We ran PET-OMat-S (machine-learned potential) on intermetallic Zr2Ir3Ga2 (space group R-3m, No. 166) (remark: without LO-TO splitting) and found that its highest-frequency Γ mode without LO–TO splitting is 214 1/cm.

When intermetallic Sr2Ga3Al5 (space group P-4m2, No. 115) is calculated with DFT (PBEsol) (remark: without LO-TO splitting), the highest-frequency Γ mode without LO–TO splitting is 351 1/cm.

In the lab, unstrained InP (zinc blende, F-43m) shows a highest zone-centre phonon of 305 cm⁻¹ (single crystal, 300 K, Raman scattering). We ran Vashishta (force field) on cubic InP (space group F-43m, No. 216) ([001]–[110] shear strain: +3.6%) (remark: without LO-TO splitting) and found that its highest-frequency Γ mode without LO–TO splitting is 323 1/cm.

When sodium lanthanum tantalum oxide (NaLa2TaO6) (space group P2_1/c, No. 14) is calculated with r2SCAN meta-GGA (remark: without LO-TO splitting), the highest-frequency Γ mode without LO–TO splitting is 737 1/cm.

When sodium magnesium tin selenide (Na2MgSnSe4) (space group I-4, No. 82) is calculated with PET-OMAD-S (machine-learned potential) (remark: doubtful: it relaxed to a cell whose proportions differ from the given one's by over 8%; without LO-TO splitting), the highest-frequency Γ mode without LO–TO splitting is 298 1/cm.

We ran HSE06+D3 on NBrCl (space group P-1, No. 2) (ε_biax = +0.8% in the (100) plane) (remark: without LO-TO splitting) and found that its highest-frequency Γ mode without LO–TO splitting is 2549 1/cm.

When Ni6GaAs (space group P4/mmm) is calculated with PET-OMat-S (machine-learned potential) (remark: without LO-TO splitting), the highest-frequency Γ mode without LO–TO splitting is 281 1/cm.

We ran r2SCAN meta-GGA on tin silicide (SnSi3) (space group R-3m, No. 166) (remark: without LO-TO splitting) and found that its highest-frequency Γ mode without LO–TO splitting is 488 1/cm.

Experiment gives unstrained AlB2 (hexagonal AlB2-type, P6/mmm) a highest zone-centre phonon of 980 cm⁻¹ (Raman scattering). When aluminum boride (AlB2) (space group P6/mmm, No. 191) (uniaxially strained by -0.5% along [0001]) is calculated with DFT-LDA (remark: without LO-TO splitting), the highest-frequency Γ mode without LO–TO splitting is 1005 1/cm.

When intermetallic Sc2IrAg (space group P4/mmm, No. 123) is calculated with DFT (PBEsol) (remark: without LO-TO splitting), the highest-frequency Γ mode without LO–TO splitting is 273 1/cm.

We ran HSE12s on strontium iridium silicide (SrIrSi) (space group P4/nmm, No. 129) (remark: without LO-TO splitting) and found that its highest-frequency Γ mode without LO–TO splitting is 398 1/cm.

We ran HSE06 hybrid DFT on intermetallic Ti2Nb2Ru (space group R-3m, No. 166) (remark: without LO-TO splitting) and found that its highest-frequency Γ mode without LO–TO splitting is 276 1/cm.

We ran HSE06 hybrid DFT on intermetallic NbMnFe (space group Imma, No. 74) (remark: without LO-TO splitting) and found that its highest-frequency Γ mode without LO–TO splitting is 332 1/cm.

We ran DFT (PBEsol) on strontium cobalt fluoride (SrCoF6) (space group R-3m, No. 166) (uniaxially strained by +0.75% along [1-100]) (remark: doubtful; without LO-TO splitting) and found that its highest-frequency Γ mode without LO–TO splitting is 614 1/cm.

We ran SevenNet-0 (machine-learned potential) on calcium scandium copper germanide (CaScCu2Ge2) (space group P-3m1, No. 164) (remark: without LO-TO splitting) and found that its highest-frequency Γ mode without LO–TO splitting is 191 1/cm.

When unstrained AgGaS2 (I-42d) is measured, the highest zone-centre phonon is 368 cm⁻¹ (a transverse E mode). We ran DFT (PBEsol) on chalcopyrite AgGaS2 (ε_biax = +3% in the (110) plane) (remark: without LO-TO splitting) and found that its highest-frequency Γ mode without LO–TO splitting is 335 1/cm.

We ran HSE06+D3 on CaMn2O8 (space group P-3m1) (remark: doubtful: it relaxed to a cell whose proportions differ from the given one's by over 8%; without LO-TO splitting) and found that its highest-frequency Γ mode without LO–TO splitting is 1094 1/cm.

We ran DFT (PBEsol) on lithium lead sulfide (Li2Pb2S3) (space group C2/m, No. 12) (remark: without LO-TO splitting) and found that its highest-frequency Γ mode without LO–TO splitting is 405 1/cm.

When scandium platinum oxide (Sc3PtO) (space group Pm-3m, No. 221) is calculated with DFT-LDA (remark: without LO-TO splitting), the highest-frequency Γ mode without LO–TO splitting is 546 1/cm.

We ran DFT (PBEsol) on Ag3SO4F (space group P-43m, No. 215) (remark: without LO-TO splitting) and found that its highest-frequency Γ mode without LO–TO splitting is 1018 1/cm.

When unstrained CdSe (wurtzite, P63mc) is measured, the zone-centre TO phonon is 171 cm⁻¹ (A1, Raman spectroscopy). We ran r2SCAN meta-GGA on CdSe (space group Fm-3m) (+2.4% biaxial strain in the (110) plane) (remark: without LO-TO splitting) and found that its highest-frequency Γ mode without LO–TO splitting is 91 1/cm.

We ran r2SCAN meta-GGA on Sr2Lu2Cu2Se3S3 (space group Cm) (+3% uniaxial strain along [010]) (remark: without LO-TO splitting) and found that its highest-frequency Γ mode without LO–TO splitting is 288 1/cm.

When lanthanum platinum arsenide (LaPtAs) (space group I4_1md, No. 109) (ε_biax = -1.5% in the (110) plane) is calculated with SevenNet-0 (machine-learned potential) (remark: without LO-TO splitting), the highest-frequency Γ mode without LO–TO splitting is 188 1/cm.

When AcHgO6I (space group P312, No. 149) (ε_biax = +1% in the (10-10) plane) is calculated with r2SCAN meta-GGA (remark: without LO-TO splitting), the highest-frequency Γ mode without LO–TO splitting is 703 1/cm.

When Li4NI (space group R-3m) is calculated with DFT (PBEsol) (remark: without LO-TO splitting), the highest-frequency Γ mode without LO–TO splitting is 646 1/cm.

When Mo2BSn (space group P6_3/mmc, No. 194) is calculated with PET-OMat-S (machine-learned potential) (remark: without LO-TO splitting), the highest-frequency Γ mode without LO–TO splitting is 624 1/cm.

When Ir4Sb4TeSe3 (space group R3, No. 146) is calculated with DFT (PBEsol) (remark: without LO-TO splitting), the highest-frequency Γ mode without LO–TO splitting is 231 1/cm.

When NiAs-type PtSn (space group P6_3/mmc, No. 194) (ε_biax = -1.5% in the (0001) plane) is calculated with r2SCAN meta-GGA (remark: without LO-TO splitting), the highest-frequency Γ mode without LO–TO splitting is 183 1/cm.

When Ta2W2Mo (space group I4mm) (+3% uniaxial strain along [100]) is calculated with DFT (PBEsol) (remark: without LO-TO splitting), the highest-frequency Γ mode without LO–TO splitting is 244 1/cm.

When Hf2GeS4Se2 (space group Cm, No. 8) is calculated with HSE06+D3(BJ) (remark: without LO-TO splitting), the highest-frequency Γ mode without LO–TO splitting is 369 1/cm.

We ran DFT (PBEsol) on K2NaLiTe2 (space group P-4m2) (remark: without LO-TO splitting) and found that its highest-frequency Γ mode without LO–TO splitting is 265 1/cm.

When V2MoS5Te (space group P3m1, No. 156) is calculated with rVV10 (remark: without LO-TO splitting), the highest-frequency Γ mode without LO–TO splitting is 428 1/cm.